Yb2Sn2O7 pyrochlore: theory against experiment

Formation energy: calculated: DFT-r2SCAN -2.636 eV/atom | experiment: -3008 kJ/mol, or -2.834 eV/atom (formation enthalpy, drop solution calorimetry with the oxides' enthalpies)
Bulk modulus: calculated: DFT-r2SCAN 186 GPa | experiment: 192.2 GPa (powder, ultrasonic resonance); 192 GPa (polycrystal, ultrasonic resonance)